| Formula | Symmetry | Functional | Result | measured |
|---|---|---|---|---|
| Lu4Zr3O12 | P-1 | Boltzmann equation in r²SCAN | r2SCAN BTE coherent share of κ_lat at room temperature 9.92 %; ratio of maximum to minimum directional lattice thermal conductivity at room temperature from the Boltzmann transport equation with the r2SCAN functional 1.35; worst-direction phonon thermal conductivity kph at room temperature (Boltzmann transport, r2SCAN) 4.17 W/m-K; average frequency-normalised phonon linewidth at room temperature (Boltzmann transport, r2SCAN) 2.44 %; mean phonon thermal conductivity at room temperature calculated with the r2SCAN functional 4.92 W/m-K | - |
| alpha-rhombohedral boron | - | Boltzmann equation in r²SCAN | r2SCAN BTE coherent share of κ_lat at room temperature 0.33 %; ratio of maximum to minimum directional lattice thermal conductivity at room temperature from the Boltzmann transport equation with the r2SCAN functional 1.94; worst-direction phonon thermal conductivity kph at room temperature (Boltzmann transport, r2SCAN) 88.76 W/m-K; average frequency-normalised phonon linewidth at room temperature (Boltzmann transport, r2SCAN) 0.22 %; mean phonon thermal conductivity at room temperature calculated with the r2SCAN functional 116.5 W/m-K | B (phase not stated): thermal conductivity = 27 W/(m K) (near room temperature) |
| Sr2Bi2Te5 | P-3m1 | Boltzmann equation in r²SCAN+rVV10 | r2SCAN BTE coherent share of κ_lat at room temperature 7.93 %; ratio of maximum to minimum directional lattice thermal conductivity at room temperature from the Boltzmann transport equation with the r2SCAN functional 2.69; worst-direction phonon thermal conductivity kph at room temperature (Boltzmann transport, r2SCAN) 0.80 W/m-K; average frequency-normalised phonon linewidth at room temperature (Boltzmann transport, r2SCAN) 1.75 %; Tr(κL)/3 at room temperature from DFT (r2SCAN) and the Boltzmann transport equation 1.70 W/m-K | - |
| NbFeSb (niobium iron antimonide) | F-43m | Boltzmann equation in r²SCAN | r2SCAN BTE coherent share of κ_lat at room temperature 0.44 %; ratio of maximum to minimum directional lattice thermal conductivity at room temperature from the Boltzmann transport equation with the r2SCAN functional 1.00; worst-direction phonon thermal conductivity kph at room temperature (Boltzmann transport, r2SCAN) 30.50 W/m-K; average frequency-normalised phonon linewidth at room temperature (Boltzmann transport, r2SCAN) 0.48 %; mean phonon thermal conductivity at room temperature calculated with the r2SCAN functional 30.5 W/m-K | thermal conductivity = 14 W/(m K) (polycrystal, 295 K, laser flash) |
| Li4Ca3P4 | Immm | Boltzmann equation in r²SCAN | r2SCAN BTE coherent share of κ_lat at room temperature 4.43 %; ratio of maximum to minimum directional lattice thermal conductivity at room temperature from the Boltzmann transport equation with the r2SCAN functional 1.80; worst-direction phonon thermal conductivity kph at room temperature (Boltzmann transport, r2SCAN) 3.37 W/m-K; average frequency-normalised phonon linewidth at room temperature (Boltzmann transport, r2SCAN) 1.37 %; mean phonon thermal conductivity at room temperature calculated with the r2SCAN functional 4.49 W/m-K | - |
| Cu2Al2Se3S | C2 | Boltzmann equation in r²SCAN | r2SCAN BTE coherent share of κ_lat at room temperature 1.68 %; ratio of maximum to minimum directional lattice thermal conductivity at room temperature from the Boltzmann transport equation with the r2SCAN functional 1.09; worst-direction phonon thermal conductivity kph at room temperature (Boltzmann transport, r2SCAN) 5.50 W/m-K; average frequency-normalised phonon linewidth at room temperature (Boltzmann transport, r2SCAN) 2.38 %; mean phonon thermal conductivity at room temperature calculated with the r2SCAN functional 5.71 W/m-K | - |
| ScIn3S6 | R3 | Boltzmann equation in r²SCAN+rVV10 | r2SCAN BTE coherent share of κ_lat at room temperature 7.92 %; ratio of maximum to minimum directional lattice thermal conductivity at room temperature from the Boltzmann transport equation with the r2SCAN functional 1.19; worst-direction phonon thermal conductivity kph at room temperature (Boltzmann transport, r2SCAN) 2.83 W/m-K; average frequency-normalised phonon linewidth at room temperature (Boltzmann transport, r2SCAN) 2.83 %; direction-averaged lattice thermal conductivity κL at room temperature from dispersion-corrected r2SCAN 3 W/m-K | - |
| RhTaO4 | I4_1md | Boltzmann equation in r²SCAN | r2SCAN BTE coherent share of κ_lat at room temperature 2.50 %; ratio of maximum to minimum directional lattice thermal conductivity at room temperature from the Boltzmann transport equation with the r2SCAN functional 1.02; worst-direction phonon thermal conductivity kph at room temperature (Boltzmann transport, r2SCAN) 15.35 W/m-K; average frequency-normalised phonon linewidth at room temperature (Boltzmann transport, r2SCAN) 1.00 %; Tr(κL)/3 at room temperature from DFT (r2SCAN) and the Boltzmann transport equation 15.46 W/m-K | - |